V3P (Pm-3n); PET-MAD-S 1.6 (machine-learned potential); E_form: -0.7 eV per atom
NiAs-type PdTe; r2SCAN+rVV10; density of states within about 0.2 eV of the Fermi energy: 0.510 states/eV per atom; ⟨vF⟩: 5.826 10⁵ m/s
A15 Ta3Au (Pm-3n), +1% biaxial strain in the (001) plane; TM; density of states within about 0.2 eV of the Fermi energy: 1.474 states/eV per atom; strain energy: 4.754 meV/atom; average in-plane stress (σxx + σyy)/2 (tensile > 0): 4.502 GPa
trigonal Mg3As2; DFT-LDA; average volume per atom: 20 Å^3/atom [experiment: Mg3As2 (Pn-3m): volume 22.70 Å³/atom (diffraction)]
K2HgSiS3Se (Cm); GGA-PBEsol (remark: doubtful); hole conductivity effective mass (directional harmonic mean): 1.287 m_0
RaAu2Cl6 (Immm); optB86b-vdW; average volume per atom: 28 Å^3/atom
SnSb2Te4 (R-3m); BEEF-vdW; lowest optical phonon frequency at Γ (imaginary shown as negative): 29.73 cm-1
BeMg3Se2Te2 (Pmm2); SevenNet-l3i5 (machine-learned potential); lowest optical phonon frequency at Γ (imaginary shown as negative): 45.46 cm-1
MnSi2 (P4/mmm); DFT-LDA; theoretical electronic band gap: 0.0 eV
CaSiF6 (Fm-3m); r²SCAN; unit-cell parameter a: 7.867 Å; density ρ: 2.485 g/cc; mean distance to the closest neighbouring atom: 1.759 Å [experiment: CaSiF6 (tetragonal): density 2.662 g/cm³]
Rb2CaCl2I2 (I4/mmm), at 1.5 GPa; GGA-PBEsol; static relative permittivity: 7
GeSe (R-3m); rVV10; average volume per atom: 25 Å^3/atom [experiment: GeSe (Pnma): volume 22.91 Å³/atom (diffraction)]
Sc2CrN3 (I4/mmm); rVV10 (remark: not the ground state); magnetic moment per atom: 0.5 μB per atom
CaPd2Pb (Immm); optB88-vdW; average volume per atom: 21 Å^3/atom
RuCu8 (I4/mmm); GGA-PBEsol; E_form: 0.1 eV per atom
CaIn2TiO6 (R3), at 3 GPa; DD-r2SCANH; theoretical minimum direct band gap: 5.354 eV